DFT results

compound  space group  system  lab value  method  volume [Å³ per atom]
ordered Ba0.5Sr0.5HfO3  #123  (001) in-plane biaxial strain of -0.8%  -  vdW-DF-cx  14.0
fcc Cu  -  -  volume 11.83 Å³/atom (diffraction)  DFT-LDA  11.1
ordered Hf0.75Zr0.25O2  #25  (100) in-plane biaxial strain of +1.5%  -  GGA-PBEsol  11.1
FePt2  #139  -  -  r²SCAN  14.4
ordered In0.5Ga0.5As0.5Sb0.5  #156  -  -  GGA-PBE  30.0
Y2FeCo3B4  #21  +2.4% uniaxial deformation along [001]  -  vdW-DF  12.6
Ru3Ni3P4  #25  -  -  MACE-MPA-0 (machine-learned potential)  12.8
YNbO4  #14  (100) in-plane biaxial strain of -1.5%  unstrained YNbO4 (C2/c): volume 12.36 Å³/atom (diffraction)  DFT-LDA  12.5
SrAl2HfO6  I-42m  -  -  r²SCAN  10.1
GeBi2Te4  #160  (0001) in-plane biaxial strain of +3%  unstrained GeBi2Te4 (R-3m): volume 29.61 Å³/atom (diffraction)  r2SCAN+rVV10  33.4
zinc-blende GaAs  -  -4.5% uniaxial deformation along [111]  unstrained GaAs (F-43m): volume 22.59 Å³/atom (diffraction)  PBE+D3(BJ)  22.8
Pb2CGe  #160  -  -  revPBE  26.6
InCrO3  Pna21  +0.8% biaxial strain in the (100) plane  -  GGA-PBE  11.0
Pb4SnS3Te2  #107  -  -  GGA-PBE  30.9
SrAg4PSb  #160  -  -  GGA-PBE  22.3
CoFe3  #123  (001) in-plane biaxial strain of +0.75%  -  EAM (force field)  11.6
ordered Ba0.5Ca0.5WO4  #82  under 15 GPa pressure  -  GGA-PBE  13.1
α-Ta2C  -  (0001) in-plane biaxial strain of +2%  unstrained Ta2C (P-3m1): volume 13.77 Å³/atom (293 K, diffraction)  MS2  14.0
Li2LaSn  #225  -  -  RPBE+D3  21.7
bcc K  -  -  volume 72.23 Å³/atom (78 K, diffraction)  GGA-PBEsol  70.8
Co  #225  -  volume 11.13 Å³/atom (diffraction)  GGA-PBE  10.9
In4NPAs2  #6  Pm ordering, 46% unlike pairs  -  GGA-PBE  25.0
ZrCo6Ge3Si3  #187  (0001) in-plane biaxial strain of +0.8%  -  r²SCAN  12.5
WSb  #194  -  -  revTPSS  21.1